Computed values

ScCo2Ge (Fm-3m) by r2SCAN → V/N 13.2 A^3/atom
Mg3Zn15Ge2F40 (P1) by r2SCAN → V/N 11.7 A^3/atom
Ga16InOs6Sc6 (Fm-3m) by r2SCAN → V/N 16.8 A^3/atom
Ruddlesden-Popper strontium orthotitanate (I4/mmm) by r²SCAN+rVV10 → V/N 13.5 A^3/atom [experiment: volume = 13.58 Å³/atom (diffraction)]
orthorhombic copper germanate by r2SCAN → V/N 12.2 A^3/atom [experiment: volume = 11.95 Å³/atom (diffraction)]
Ca5Al6V4O24 (I4122) by HSE06 → V/N 11.4 A^3/atom
Ga3Ir4Mn (Fd-3m) by r2SCAN → V/N 13.9 A^3/atom
AuNb2Si2Sb2 (P-4m2) by r2SCAN → V/N 19.7 A^3/atom
MoMn3CoN5 (Pnma) by r2SCAN → V/N 9.2 A^3/atom
V3GaFe2O12 (P-1) by r²SCAN+U → V/N 12.8 A^3/atom
Ga4Au3Ca (P4/mmm) by r²SCAN+rVV10 → V/N 19.6 A^3/atom
Na2Si2O5 (sodium disilicate) (P2_1/c) by r2SCAN → V/N 13.5 A^3/atom [experiment: volume = 13.64 Å³/atom (diffraction)]
Mn2C (I4_1/amd) by r2SCAN → V/N 11.6 A^3/atom
AgCr2As2S4 (P3m1) by r2SCAN → V/N 19.0 A^3/atom
MnU4N8 (P-1) by r2SCAN → V/N 13.7 A^3/atom
CsAsSeS5 (Pnma) by r²SCAN+rVV10 → V/N 29.2 A^3/atom
Pd15CuBeBi7 (P1) by r2SCAN → V/N 17.9 A^3/atom
Ir2Ni29O32 (R-3m) by r²SCAN+U → V/N 9.4 A^3/atom
FeW4N70Br (P1) by r²SCAN+rVV10 → V/N 14.5 A^3/atom
MgBi2Ca4Sr2SiO6 (Cmcm) by r2SCAN → V/N 19.9 A^3/atom
V5B12 (P6/mmm) by PBEsol → V/N 7.6 A^3/atom
BaSi7N10 (P1) by r2SCAN → V/N 11.2 A^3/atom
FeRe2 (I4/mmm), NM calculation by r2SCAN → V/N 13.4 A^3/atom
Cu2TaO4 (P-1) by r²SCAN+U+rVV10 → V/N 11.3 A^3/atom